YTaO4 (yttrium tantalum oxide) (P21) by MS2 -> calculated Eg^dir 3.494 eV [experiment: YTaO4 (C2/c): band gap 5.0 eV (transmittance)]
Ga3AlO6 (gallium aluminum oxide) (Cm), +0.75% [001] uniaxial strain by PBE -> calculated Eg^dir 2.577 eV [experiment: Al0.5Ga1.5O3 (alloy, monoclinic beta, C2/m): band gap 5.15 eV (film, XPS energy loss onset)]
rock-salt SrTe (Fm-3m), +1.2% uniaxial strain along [001] by HSE06 -> calculated Eg^dir 3.012 eV [experiment: unstrained SrTe (Fm-3m): smallest direct gap 3.6 eV (optical spectroscopy)]
Al2InGaO6 (aluminum indium gallium oxide) (R3) by LDA -> calculated Eg^dir 3.300 eV
SrBa2F6 (strontium barium fluoride) (P-3m1), under +1.12% shear between [0001] and [11-20] by rev-vdW-DF2 -> calculated Eg^dir 6.598 eV
In2Ga2P3As (Pmm2) by PBEsol -> calculated Eg^dir 0.528 eV
MoSSe (P63mc) by r²SCAN+D3(BJ)-ATM -> calculated Eg^dir 1.621 eV
SnPtS4 (tin platinum sulfide) (P3m1) by LDA -> calculated Eg^dir 1.351 eV